Cd2 Pb1 Se1 Te2 in I4/mmm, tetragonal / MACE-MPA-0 (machine-learned potential) / cell volume per atom: 29 Å3/atom
cuprous hexafluoroantimonate (CuSbF6) in P-3m1, trigonal / PBEsol / cell volume per atom: 17 Å3/atom
gold (Au) / PBEsol / cell volume per atom: 17 Å3/atom; vs observed: volume = 16.88 Å³/atom (293 K, diffraction)
Ru2Te in P63/mmc / r²SCAN / cell volume per atom: 18 Å3/atom
Cu8Ge in I4/mmm, -1% biaxial strain in the (001) plane / PET-MAD-S 1.6 (machine-learned potential) / cell volume per atom: 12 Å3/atom
B6 Lu1 Mn2 in Immm, orthorhombic / SevenNet-l3i5 (machine-learned potential) / cell volume per atom: 9 Å3/atom
Al1 Co3 Mo4 Nb8 in Pm-3m, cubic / PBEsol / cell volume per atom: 15 Å3/atom
Co1 Ni1 P4 W2 in P-3m1, trigonal, at 1.5 GPa / LDA / cell volume per atom: 13 Å3/atom